| Formula | Symmetry | Case | lab value | Method | Remark | Result |
|---|---|---|---|---|---|---|
| alpha-quartz germanium oxide | P3₂21 | - | - | rigid-ion Morse (force field) | - | energy relative to the P3121 phase 0.00 meV per atom |
| zircon-type ZrSiO₄ | - | +0.75% (001) biaxial strain | - | DFT (PBEsol) | - | hole effective mass mh* harmonically averaged over directions 2.190 m_e; E_strained − E_unstrained 1.217 meV per atom; average in-plane stress (tensile positive) 2.722 GPa |
| ScGaN₂ | R-3m | cell parameters taken from ScInN₂ | - | DFT (PBE) | without LO-TO splitting | maximum zone-center phonon frequency (no LO-TO splitting) 510 cm-1 |
| CoAgZn₂ | P4/mmm | -1% (001) biaxial strain | - | PW91 | - | computed band gap 0.0 eV |
| niobium(IV) sulfide | - | two-dimensional crystal | - | DFT (PBE) | - | density of states within about 0.2 eV of the Fermi energy 0.888 states/eV per atom; average in-plane Young's modulus of the sheet 88.37 N/m |
| CaSnZr2O6 | P4/mmm | - | - | SCAN | doubtful: it includes the strain energy of another functional's geometry | formation energy -3.0 eV atom⁻¹ |
| GeSi₂N₄ | Pm | uniaxial strain ∥ [100]: -1.6% | - | DFT (PBEsol) | - | d_max from N to its first coordination shell 1.831 Å |
| WRuO₄ | Cmmm | - | - | r2SCAN meta-GGA | - | density of states within about 0.2 eV of the Fermi energy 0.433 states/eV per atom |
| HfSnO₄ | Cmmm | +0.8% (100) biaxial strain | - | DFT (PBE) | - | hole effective mass mh* harmonically averaged over directions 1.759 m_e; E_strained − E_unstrained 2.240 meV per atom; average in-plane stress (tensile positive) 3.821 GPa |
| SrLaCuO₄ | I4mm | +3% (001) biaxial strain | - | r2SCAN meta-GGA | - | density of states within about 0.2 eV of the Fermi energy 0.220 states/eV per atom; E_strained − E_unstrained 13.92 meV per atom; average in-plane stress (tensile positive) 5.732 GPa |
| BiSbSe3 | R3m | - | - | PET-OMat-S+D3(BJ) (machine-learned potential) | - | polycrystalline shear modulus in the Voigt-Reuss-Hill approximation 19.21 GPa; Hill-averaged Young's modulus 49.48 GPa; C11 76.92 GPa; C12 24.96 GPa; C13 26.27 GPa; C33 48.86 GPa |
| LaBi | Fm-3m | on the lattice of LaSb | unstrained LaBi (NaCl type, Fm-3m): band gap = 0 eV (a metal, no gap) | HSE06 hybrid DFT | - | computed band gap 0.0 eV |
| CdSn2GeO4 | Cm | - | - | rev-vdW-DF2 | - | computed band gap 0.6 eV |
| manganese distannide | I4/mcm | -0.75% (100) biaxial strain | - | LDA (VWN) | - | net magnetic moment μ 0.6 Bohr magnetons per atom |
| In6WO12 | R-3 | +1.5% biaxial strain in the (0001) plane, other dimensions held | - | MACE-MPA-0 (machine-learned potential) | - | E_strained − E_unstrained 5.746 meV per atom; average in-plane stress (tensile positive) 4.579 GPa |
| MnGeS₂ | C2/m | - | - | WC | - | maximum spin magnetic moment on a single atom 4.135 μ_B |
| V₂TaMoP₄ | P-6m2 | -1% (0001) biaxial strain | - | revPBE | - | density of states within about 0.4 eV of the Fermi energy 0.399 states/eV per atom |
| LiMg₁₄Ti | Amm2 | - | - | SevenNet-0 (machine-learned potential) | - | atomic volume 22 Å³ per atom |
| rutile niobium(IV) oxide | - | - | - | SCAN | - | density of states at the Fermi level 0.491 states/eV per atom |
| VWS₃Se | P3m1 | - | - | PBE+D3(BJ) | - | density of states within about 0.2 eV of the Fermi energy 0.353 states/eV per atom; DOS spin polarization near EF -43.65 %; maximum spin magnetic moment on a single atom 0.696 μ_B; direction-averaged Drude plasma frequency 1.649 eV; ħω_p,ab 1.855 eV; free-carrier plasma energy in the c direction 1.129 eV |
| romarchite (tin(II) oxide) | - | - | volume = 17.48 Å³/atom (diffraction) | PBE+D3 | - | atomic volume 18 Å³ per atom |
| cubic calcium hafnium oxide | - | under 12 GPa | - | DFT (PBEsol) | - | computed minimum direct band gap 3.909 eV |
| Pt₄AlTlP₃I₃ | P3m1 | uniaxial strain ∥ [0001]: -3% | - | DFT (PBEsol) | - | density of states within about 0.4 eV of the Fermi energy 0.414 states/eV per atom; E_strained − E_unstrained 2.127 meV per atom; uniaxial normal stress (compression negative) -1.182 GPa |
| HfZrC₂ | P4/mmm | uniaxial strain ∥ [001]: -3.6%, transverse dimensions constant | - | PET-MAD-S 1.6 (machine-learned potential) | - | E_strained − E_unstrained 27.10 meV per atom; uniaxial normal stress (compression negative) -19.99 GPa |
| ZrWS₄ | P-6m2 | -1% (0001) biaxial strain | - | GFN1-xTB (tight binding) | doubtful: it relaxed to a cell whose proportions differ from the given one's by over 8% | density of states within about 0.2 eV of the Fermi energy 0.176 states/eV per atom; E_strained − E_unstrained 2.436 meV per atom; average in-plane stress (tensile positive) -2.086 GPa |
| wolframite nickel tungsten oxide | - | uniaxial strain ∥ [100]: +1% | unstrained NiWO4 (P2/c): ordered moment = 2.25 μB (single crystal, for Ni, single-crystal neutron diffraction) | LDA+U | not the ground state | maximum spin magnetic moment on a single atom 1.777 μ_B |
| GaAl2As3 | Cm | Cm order with 44% unlike pairs | - | r2SCAN meta-GGA | - | formation energy -0.6 eV atom⁻¹ |
| CaZrMn2Co2 | Imm2 | +2% biaxial strain in the (001) plane, other dimensions held | - | DFT-LDA | - | density of states within about 0.2 eV of the Fermi energy 1.128 states/eV per atom; DOS spin polarization near EF -8.38 %; maximum spin magnetic moment on a single atom 1.915 μ_B |
| Li₂TaNbSe₆ | R3 | - | - | WC | - | computed band gap 0.4 eV |
| GaAlAs₂ | Cc | - | - | DFT (PBE) | doubtful: it includes the strain energy of another functional's geometry | energy difference ΔE with respect to the Cm ordered configuration -0.015 meV per atom |
| GeBi₄Te₇ | P-3m1 | under 2 GPa | GeBi4Te7 (trigonal, P-3m1) at ambient pressure: a = 4.348 Å, density = 7.638 g/cm³ (calculated from X-ray cell) | rev-vdW-DF2 | - | unit-cell edge length a 4.331 Å; unit-cell edge length c 23.48 Å; mass per unit volume 7.847 g/cc; mean nearest-neighbour distance 3.054 Å; shortest Ge–neighbor distance in the first coordination shell 2.982 Å; d_max from Ge to its first coordination shell 2.982 Å |
| Cd₃MgSe₃Te | P3m1 | - | - | r2SCAN meta-GGA | - | atomic volume 30 Å³ per atom |